orthorhombic FeS₂, -0.75% biaxial strain in the (001) plane / r2SCAN / lowest Γ-point phonon frequency excluding acoustic modes (imaginary reported as negative) 213.7 cm-1 / average κ_L at 300 K 61.33 W/(m K) / Tr(κ_L)/3 at 300 K with zero isotopic mass variance 66.81 W/(m K); vs measured: unstrained FeS2 (Pa-3): thermal conductivity = 47.8 W/(m K) (single crystal, 295 K)